Computed values

BeSiAs2 (P-6m2) | optB88-vdW | E$_{f}$: 0.5 eV/atom
In3TeSeS (Cm) | r2SCAN+D3(BJ) | conduction-band effective mass: 0.16 m₀
Rh2O3(III)-type In$_{2}$O$_{3}$, (001) biaxial strain, ε = -3% | DFT (PBE) (remark: doubtful) | harmonic mean of the directional hole effective masses: 2.650 m₀ | total energy per atom referenced to zero strain: 16.84 meV atom⁻¹
orthorhombic Mo1 P1 (Cmcm, No. 63) | r2SCAN meta-GGA | computed electronic band gap: 0.0 eV; vs experiment: Mo1 P1 (P-6m2): band gap = 0 eV (a metal, no gap)